DFT results

We ran PBE on CaSrZr2O6 [P4/mmm, #123] (remark: without LO-TO splitting) and found that its highest optical phonon frequency at Γ is 776 cm⁻¹.
We ran PBEsol on B1 SrTe (+3% (001) biaxial strain) (remark: without LO-TO splitting) and found that its highest optical phonon frequency at Γ is 129 cm⁻¹.
We ran MACE-MPA-0 (machine-learned potential) on CrN [P-6m2, #187] (in the WN lattice) (remark: without LO-TO splitting) and found that its highest optical phonon frequency at Γ is 300 cm⁻¹. In the lab, CrN (Fm-3m) shows a highest zone-centre phonon of 403 cm⁻¹ (film, 300 K, far-infrared ellipsometry).
We ran PET-OMat-S (machine-learned potential) on L10 FePt (+1% (001) biaxial strain) (remark: without LO-TO splitting) and found that its highest optical phonon frequency at Γ is 241 cm⁻¹.
We ran LDA on PbZnTe2 [P-4m2] (on the lattice of CdZnTe2) (remark: without LO-TO splitting) and found that its highest optical phonon frequency at Γ is 227 cm⁻¹.
When Ga3PAs2 [Imm2, #44] (-1.5% axial strain in the [001] direction) is calculated with PBE (remark: without LO-TO splitting), the highest optical phonon frequency at Γ is 343 cm⁻¹.
When SrAl2TiO6 [P4/mmm] is calculated with rigid-ion Morse (force field) (remark: without LO-TO splitting), the highest optical phonon frequency at Γ is 858 cm⁻¹.
When In5Al2N7 [C2, #5] is calculated with PET-OMat-S (machine-learned potential) (remark: without LO-TO splitting), the highest optical phonon frequency at Γ is 652 cm⁻¹.
We ran PBE on a sheet of Sb2SeTe2 (+1% in-plane biaxial strain) (remark: without LO-TO splitting) and found that its highest optical phonon frequency at Γ is 174 cm⁻¹.
We ran PBEsol on Al3PAs2 [Cmc21, #36] (-1.5% axial strain in the [010] direction) (remark: without LO-TO splitting) and found that its highest optical phonon frequency at Γ is 426 cm⁻¹.
We ran CHGNet 0.3.0 (machine-learned potential) on SrSnO3 [P4/mmm, #123] (in the SrTiO3 lattice) (remark: without LO-TO splitting) and found that its highest optical phonon frequency at Γ is 824 cm⁻¹.
We ran LDA on Pb2ZnSe3 [P-3m1, #164] (remark: without LO-TO splitting) and found that its highest optical phonon frequency at Γ is 163 cm⁻¹.
We ran SevenNet-0 (machine-learned potential) on Sc2FeBiO6 [R3, #146] (remark: without LO-TO splitting) and found that its highest optical phonon frequency at Γ is 609 cm⁻¹.
We ran PET-OMat-S (machine-learned potential) on RuRhCo [Imm2, #44] (remark: without LO-TO splitting) and found that its highest optical phonon frequency at Γ is 226 cm⁻¹.
When WMoSe4 [P-6m2, #187] (+1.2% (0001) biaxial strain) is calculated with GFN1-xTB (tight binding) (remark: without LO-TO splitting), the highest optical phonon frequency at Γ is 300 cm⁻¹.
When SnGe4Si [C2, #5] is calculated with PET-OMAD-S (machine-learned potential) (remark: without LO-TO splitting), the highest optical phonon frequency at Γ is 357 cm⁻¹.
We ran PET-OMAD-S (machine-learned potential) on Cs2CuAlBr6 [Fm-3m, #225] (remark: without LO-TO splitting) and found that its highest optical phonon frequency at Γ is 246 cm⁻¹.
When MoZrN2 [P63/mmc, #194] is calculated with MACE-MPA-0 (machine-learned potential) (remark: without LO-TO splitting), the highest optical phonon frequency at Γ is 511 cm⁻¹.
When Ge2Si [Imm2, #44] is calculated with PET-MAD-S 1.6 (machine-learned potential) (remark: without LO-TO splitting), the highest optical phonon frequency at Γ is 400 cm⁻¹.
We ran PBE+D3(BJ) on InSbSe2Te [R3m, #160] (-1% (0001) biaxial strain) (remark: without LO-TO splitting) and found that its highest optical phonon frequency at Γ is 191 cm⁻¹.
When tetragonal ZrO2 (+3.6% equibiaxial strain in (001), other strain components zero) is calculated with SevenNet-l3i5 (machine-learned potential) (remark: without LO-TO splitting), the highest optical phonon frequency at Γ is 583 cm⁻¹. As measured, unstrained ZrO2 (tetragonal, P42/nmc) has a highest zone-centre phonon of 648 cm⁻¹ (powder, Raman spectroscopy).
We ran PBEsol on a sheet of TiSSe (+3% in-plane biaxial strain) (remark: without LO-TO splitting) and found that its highest optical phonon frequency at Γ is 345 cm⁻¹.
When Bi2SbTe3 [P-3m1, #164] is calculated with PET-OMat-S (machine-learned potential) (remark: without LO-TO splitting), the highest optical phonon frequency at Γ is 113 cm⁻¹.
When NbTi3Si2Ge2 [Pmmm, #47] is calculated with MACE-MPA-0 (machine-learned potential) (remark: without LO-TO splitting), the highest optical phonon frequency at Γ is 332 cm⁻¹.
We ran PET-OMat-S (machine-learned potential) on RuCuAl4 [P4/nmm, #129] (-1% (001) biaxial strain) (remark: without LO-TO splitting) and found that its highest optical phonon frequency at Γ is 317 cm⁻¹.
We ran PET-OMAD-S (machine-learned potential) on Mg2TeS [P-4m2, #115] (remark: without LO-TO splitting) and found that its highest optical phonon frequency at Γ is 302 cm⁻¹.
We ran PBEsol on Cu2ClI [P3m1, #156] (remark: without LO-TO splitting) and found that its highest optical phonon frequency at Γ is 239 cm⁻¹.
When Hg2ZnS2Se [P3m1, #156] (-3% axial strain in the [1-100] direction) is calculated with r2SCAN+rVV10 (remark: without LO-TO splitting), the highest optical phonon frequency at Γ is 301 cm⁻¹.
When 2H-MoTe2 [P63/mmc, #194] (-2% axial strain in the [11-20] direction) is calculated with r2SCAN+rVV10 (remark: without LO-TO splitting), the highest optical phonon frequency at Γ is 293 cm⁻¹. When unstrained MoTe2 (P63/mmc) is measured, the highest zone-centre phonon is 290 cm⁻¹ (micro-Raman).
When FePt4Ni3 [P4mm] is calculated with PET-OMat-S (machine-learned potential) (remark: without LO-TO splitting), the highest optical phonon frequency at Γ is 236 cm⁻¹.
When SnGeSTe [R3m, #160] (-2.4% (0001) biaxial strain) is calculated with rev-vdW-DF2 (remark: without LO-TO splitting), the highest optical phonon frequency at Γ is 210 cm⁻¹.
When In3GaAsBi3 [Pmm2, #25] is calculated with PET-OMat-S (machine-learned potential) (remark: without LO-TO splitting), the highest optical phonon frequency at Γ is 181 cm⁻¹.